Computed values

With PBE0, we obtain for trigonal Cd₅ZnS₃Se₃ [P3m1] a calculated widest gap near the Fermi level of 2.374 eV and a calculated gap between filled and empty levels of 2.374 eV. Calculations on a Co-for-Rh substitution (Co_Rh) in monoclinic AgRhF₄ [P2₁/c] (1 out of 4) with hybrid DFT (HSE06) (remark: doubtful) yield a calculated widest gap near the Fermi level of 1.787 eV. With BLYP, we obtain for monoclinic gallium sesquisulfide a calculated widest gap near the Fermi level of 1.768 eV and a calculated gap between filled and empty levels of 1.768 eV. In the lab, it shows a band gap of 3.2 eV. Calculations on Cu2CdSiS4 [Pmn21] with revPBE0 yield a calculated widest gap near the Fermi level of 3.106 eV and a calculated gap between filled and empty levels of 3.106 eV. Experiment gives it a band gap of 2.45 eV (orthorhombic). With hybrid DFT (HSE06), we obtain for WZ indium(III) phosphide a calculated widest gap near the Fermi level of 1.449 eV and a calculated gap between filled and empty levels of 1.449 eV. In the lab, InP (P63mc) shows a band gap of 1.42 eV (nanostructure, 300 K, photoluminescence). With HSE12s, we obtain for a neutral Te-on-Se antisite defect (Te_Se) in a sheet of In₂TeSe (36-atom supercell) a calculated widest gap near the Fermi level of 2.006 eV and a calculated gap between filled and empty levels of 2.006 eV. Calculations on F substituting for O in layered LiCrO2 [R-3m] (1 in 14) with hybrid DFT (HSE06) (remark: not the ground state) yield a calculated widest gap near the Fermi level of 2.644 eV, a calculated gap between filled and empty levels of 0.929 eV, a net spin moment of the cell of 22 μB and a largest spin moment on one atom of 3.146 μB. Calculations on orthorhombic Cs₂MnSe₂ [Ibam] with r2SCAN50 (remark: not the ground state) yield a calculated widest gap near the Fermi level of 5.209 eV, a calculated gap between filled and empty levels of 5.209 eV and a largest spin moment on one atom of 4.605 μB. With hybrid DFT (HSE06), we obtain for a Te-for-Se substitution (Te_Se) in orthorhombic calcium selenate [Cmce] (1 out of 4) a calculated widest gap near the Fermi level of 5.083 eV and a calculated gap between filled and empty levels of 5.083 eV. With HSE12, we obtain for GaAlSb2 [I-42d] a calculated widest gap near the Fermi level of 1.591 eV and a calculated gap between filled and empty levels of 1.591 eV. With hybrid DFT (HSE06), we obtain for a Nb-for-Sn substitution (Nb_Sn) in triclinic TlHSnF₆ [P1] (1 out of 4) a calculated widest gap near the Fermi level of 2.946 eV, a calculated gap between filled and empty levels of 2.225 eV, a net spin moment of the cell of 1 μB and a largest spin moment on one atom of 0.808 μB. Calculations on monoclinic LaHS₂ [P2₁/m] with DFT (r2SCAN) yield a calculated widest gap near the Fermi level of 2.811 eV and a calculated gap between filled and empty levels of 2.811 eV.